Simulation summary

Task: estimate the DFT-PBEsol result for γ-cobalt orthosilicate (+1.6% biaxial strain in the (110) plane).
Answer: cell volume per atom 9.5 A^3/atom
In the lab, unstrained Co2SiO4 (Pnma) shows a volume of 10.56 Å³/atom (300 K, diffraction).

Q: What does MACE-MPA-0 (machine-learned potential) give for Ta2NbC3 (Immm)?
A: The cell volume per atom is 11.3 A^3/atom.

Task: estimate the PET-OMat-S (machine-learned potential) result for MgBe2N2 (P-3m1).
Answer: cell volume per atom 7.7 A^3/atom
In experiments on MgBe2N2 (P-3m1), the volume is 7.70 Å³/atom (diffraction).

Q: What does DFT-PBE give for VWN2 (Imm2) (-2% uniaxial strain along [100])?
A: The cell volume per atom is 9.4 A^3/atom.

Task: estimate the r2SCAN+D3(BJ) result for zinc-blende cadmium telluride (+1.5% biaxial strain in the (001) plane).
Answer: cell volume per atom 34.7 A^3/atom
Experimentally, unstrained CdTe (F-43m) has a volume of 34.01 Å³/atom (diffraction).

Task: estimate the PBE+D3(BJ) result for CsRbSnBr6 (F-43m).
Answer: cell volume per atom 34.9 A^3/atom

Task: estimate the EAM (force field) result for FePd2PtNi4 (P4mm).
Answer: cell volume per atom 12.3 A^3/atom

Task: estimate the MACE-MPA-0 (machine-learned potential) result for Pd3Sn (Pmmn).
Answer: cell volume per atom 16.5 A^3/atom
Experimentally, Pd3Sn (Pm-3m) has a volume of 15.61 Å³/atom (diffraction).

Task: estimate the DFT-PBEsol result for LuS (lutetium monosulfide) (P6_3mc).
Answer: cell volume per atom 25.1 A^3/atom
In the lab, LuS (Fm-3m) shows a volume of 19.12 Å³/atom (diffraction).

Task: estimate the DFT-PBEsol result for SnSi2Ge3 (I-4m2) (-0.75% biaxial strain in the (001) plane).
Answer: cell volume per atom 23.2 A^3/atom

Q: What does DFT-PBEsol give for B1 rubidium fluoride?
A: The cell volume per atom is 22.1 A^3/atom.
In the lab, it shows a volume of 22.43 Å³/atom (diffraction).

Q: What does DFT-r2SCAN give for InBAsSb (Pmm2) (at 1.5 GPa)?
A: The cell volume per atom is 22.3 A^3/atom.

Q: What does PW91 give for ZnMnSe2 (R3m)?
A: The cell volume per atom is 24.7 A^3/atom.

Q: What does DFT-PBEsol give for VRuSi (F-43m)?
A: The cell volume per atom is 15.1 A^3/atom.

Task: estimate the PBE+D3(BJ) result for AsSe (arsenic monoselenide) (P-3m1).
Answer: cell volume per atom 22.0 A^3/atom
Experiment gives AsSe (P21/c) a volume of 26.68 Å³/atom (diffraction).

Q: What does SevenNet-0 (machine-learned potential) give for Zr3TiO8 (Amm2) (at 12 GPa)?
A: The cell volume per atom is 10.6 A^3/atom.

Task: estimate the PET-MAD-S 1.6 (machine-learned potential) result for Pd2Au (Cmcm) (at 8 GPa).
Answer: cell volume per atom 15.1 A^3/atom

Q: What does r2SCAN+rVV10 give for alpha-SnS (Pnma)?
A: The cell volume per atom is 24.6 A^3/atom.
As measured, it has a volume of 24.54 Å³/atom (diffraction).

Task: estimate the MACE-MPA-0 (machine-learned potential) result for ZrCuInBi (P4/nmm) (+1% biaxial strain in the (001) plane).
Answer: cell volume per atom 21.7 A^3/atom

Task: estimate the MACE-MPA-0 (machine-learned potential) result for ScAlO3 (R32) (R32 order with 75% unlike pairs).
Answer: cell volume per atom 10.3 A^3/atom
Experimentally, ScAlO3 (Pnma) has a volume of 9.30 Å³/atom (293 K, diffraction).

Q: What does DFT (LDA) give for CuSn3 (C2/m) (at 4 GPa)?
A: The cell volume per atom is 21.2 A^3/atom.

Q: What does PET-OMat-S (machine-learned potential) give for antiperovskite Co3SnC (Pm-3m) (+1.2% biaxial strain in the (001) plane)?
A: The cell volume per atom is 11.5 A^3/atom.

Task: estimate the DFT-r2SCAN result for cubic PbTiO3 (Pm-3m) (started as Pm-3m).
Answer: cell volume per atom 12.2 A^3/atom
In the lab, PbTiO3 (P4mm) shows a volume of 12.62 Å³/atom (298 K, diffraction).

Q: What does DFT-PBEsol give for Ce2HfO6 (P-3m1)?
A: The cell volume per atom is 12.3 A^3/atom.

Q: What does DFT-PBEsol give for CoAgSi2 (Pmc2_1) (-1% biaxial strain in the (100) plane)?
A: The cell volume per atom is 13.6 A^3/atom.

Q: What does PET-OMat-S (machine-learned potential) give for CaFe4O8 (R-3m)?
A: The cell volume per atom is 12.1 A^3/atom.

Task: estimate the DFT-PBEsol result for Ba2SrTi3O9 (Cmmm) (-0.8% uniaxial strain along [100]).
Answer: cell volume per atom 12.3 A^3/atom

Task: estimate the MACE-MPA-0 (machine-learned potential) result for Co4HfZrSi4 (Cmmm) (-3% uniaxial strain along [010]).
Answer: cell volume per atom 13.4 A^3/atom

Q: What does DFT-PBEsol give for HfZr2TiO8 (Cm)?
A: The cell volume per atom is 13.4 A^3/atom.

Q: What does DFT (LDA) give for HgBi2TiO6 (P4mm) (at 4 GPa)?
A: The cell volume per atom is 13.8 A^3/atom.

Task: estimate the DFT-PBE result for MgZn2O3 (P3m1).
Answer: cell volume per atom 12.3 A^3/atom

Q: What does MACE-MPA-0+D3(BJ) (machine-learned potential) give for Al4Se3S (P3m1) (+0.8% biaxial strain in the (0001) plane)?
A: The cell volume per atom is 24.2 A^3/atom.